Simulation summary

Formula; Symmetry; System; Theory; Remark; Result; experiment
hexagonal strontium platinum arsenide (SrPtAs); P6₃/mmc, no. 194; -2.4% uniaxial strain along [1-100]; PBE; -; "near-Fermi-level density of states (DOS, window half-width ≈ 0.2 eV) 0.617 states/eV per atom; total energy per atom referenced to zero strain 4.546 meV atom⁻¹; uniaxial stress (+ tensile, − compressive) -2.460 GPa"; -
GeSi9; Cm; at 3 GPa; SevenNet-l3i5 (machine-learned potential); -; volume per atom 20 Å³/atom; -
VO2; I4/m; at 15 GPa; LDA; -; highest spin magnetic moment among all atomic sites 1.073 μ_B; -
TiCrCN; R3m; -; PBEsol; not the ground state; "near-Fermi-level density of states (DOS, window half-width ≈ 0.2 eV) 0.754 states/eV per atom; average Fermi velocity 2.347 10⁵ m/s; spin polarization near E_F 42.49 %; highest spin magnetic moment among all atomic sites 1.607 μ_B; direction-averaged Drude plasma frequency 4.683 eV; ħω_p,ab 4.622 eV"; -
rutile PdO₂; -; -; revPBE; -; near-Fermi-level density of states (DOS, window half-width ≈ 0.2 eV) 0.835 states/eV per atom; -
Co2Ni2SiGe; P3m1; -; LDA; -; volume per atom 11 Å³/atom; -
tetragonal niobium manganese carbide (NbMnC); I4̄m2, no. 119; -; PBEsol; -; "a-axis length 4.229 Å; unit-cell edge length c 8.067 Å; density 7.358 g/cc; avg. NN distance r_NN 1.995 Å"; -
orthorhombic ordered Sn₀.₂₅Ge₀.₅Si₀.₂₅O₂; Pmmm, no. 47; -1.5% biaxial strain in the (001) plane; PBE; -; "lowest q = 0 optical phonon frequency ν_opt (minus sign if imaginary) 78.30 1/cm; ⟨ε_∞⟩ 4.210; direction-averaged n(0) 2.052"; -
orthorhombic Ba₂OCl₂; Cmmm, no. 65; -; r2SCAN; -; "a-axis length 5.246 Å; b 14.60 Å; unit-cell edge length c 3.654 Å; density 4.290 g/cc; avg. NN distance r_NN 2.845 Å"; -
tetragonal ordered PbHf₀.₅Ti₀.₅O₃; I4mm, no. 107; +1% biaxial strain in the (100) plane; RPBE; -; orientationally averaged effective hole mass (harmonic average) 0.545 m_0; -
orthorhombic thallium nickel oxide (TlNiO₃); Pnma, no. 62; -; PBE+U; -; highest spin magnetic moment among all atomic sites 1.450 μ_B; -
trigonal ordered Mg₀.₅Zn₀.₅O; P3m1, no. 156; +3% uniaxial strain along [11-20]; r2SCAN; -; "total energy per atom referenced to zero strain 3.962 meV atom⁻¹; uniaxial stress (+ tensile, − compressive) 3.552 GPa"; -
cubic BaF₂; -; -; PBEsol; -; calculated electronic band gap 6.7 eV; band gap 10.5 eV
HfZrSn2O8; C2/m; -; MACE-MPA-0 (machine-learned potential); without LO-TO splitting; highest optical phonon frequency at Γ 721 1/cm; -
monoclinic niobium molybdenum selenide (NbMoSe₄); Cm, no. 8; +1.5% uniaxial strain along [100], other dimensions held; r2SCAN+D3(BJ); -; "near-Fermi-level density of states (DOS, window half-width ≈ 0.2 eV) 0.538 states/eV per atom; total energy per atom referenced to zero strain 0.504 meV atom⁻¹; uniaxial stress (+ tensile, − compressive) 0.694 GPa"; -
perovskite CdCsF₃; -; -2% biaxial strain in the (001) plane; r2SCAN; -; "total energy per atom referenced to zero strain 7.113 meV atom⁻¹; average in-plane stress (σ_xx + σ_yy)/2 (tensile > 0) -2.922 GPa"; -
orthorhombic TaOTe; Cmmm, no. 65; -; PBE; -; heat of formation -1.1 eV per atom; -
In4Te2SeS; -; sheet, +0.75% uniaxial strain along a shortest lattice vector; HSE06@PBE; doubtful; electron affinity χ 4.1 eV; -
trigonal ScGe₂SbTe₅; P3m1, no. 156; -0.75% biaxial strain in the (0001) plane; HSE03; -; calculated electronic band gap 0.6 eV; -
tetragonal sodium aluminum telluride (NaAlTe₂); I4/mcm, no. 140; +1.5% uniaxial strain along [100]; PBE; -; electron band mass 0.30 m_0; -
rhombohedral MoS₂; -; -; GFN1-xTB (tight binding); doubtful: it relaxed to a cell whose proportions differ from the given one's by over 8%; orientationally averaged effective hole mass (harmonic average) 0.993 m_0; MoS2 (2H, P63/mmc): hole mass 0.8 m_e (in the basal plane, 20 K, ARPES)
NaCl-type GaN; -; -; revPBE; -; volume per atom 10 Å³/atom; GaN (P63mc): volume 11.52 Å³/atom (diffraction)
monoclinic ordered Hf₀.₅Zr₀.₂₅Ti₀.₂₅O₂; Pm, no. 6; -; HSE06; -; calculated electronic band gap 4.7 eV; -
rhombohedral yttrium scandium indium nitride (Y₃Sc₃InN₇); R3m, no. 160; -; PBE; doubtful; orientationally averaged effective hole mass (harmonic average) 0.627 m_0; -
tetragonal Ga₄Al₃As₆Bi; I4̄m2, no. 119; -; PBEsol; -; calculated electronic band gap 0.2 eV; -
trigonal calcium cadmium antimonide (CaCd₂Sb₂); P3̄m1, no. 164; -; HSE06@PBE; doubtful: the step to a band edge, which was taken from another method's bands, may not hold here; calculated minimum vertical band gap 0.505 eV; -
full-Heusler AlFe₂Ta; Fm3̄m, no. 225; -; PBEsol; -; volume per atom 12 Å³/atom; -
cubic Rb₂SiF₆; Fm3̄m, no. 225; +1% uniaxial strain along [111]; PBEsol; -; static dielectric constant ε_0 6; -
monoclinic aluminum niobium nitride (Al₃Nb₃N₈); Pm, no. 6; -; PBEsol; -; "density 4.232 g/cc; avg. NN distance r_NN 1.898 Å; a-axis length 7.882 Å; b 3.296 Å; unit-cell edge length c 8.004 Å; lattice angle β of the conventional cell 117.1 degrees"; -
MnCoSb2As2; Pm; -; LDA; -; net magnetic moment μ 0.1 μB/atom; -
rhombohedral ordered Mg₀.₅Cd₀.₅Ge₀.₅Si₀.₅O₃; R3, no. 146; -; PBEsol; -; electron band mass 0.30 m_0; -
tetragonal ordered Cs₀.₅Li₀.₅PbCl₃; P4/mmm, no. 123; at 6 GPa; LDA; -; electron band mass 0.27 m_0; -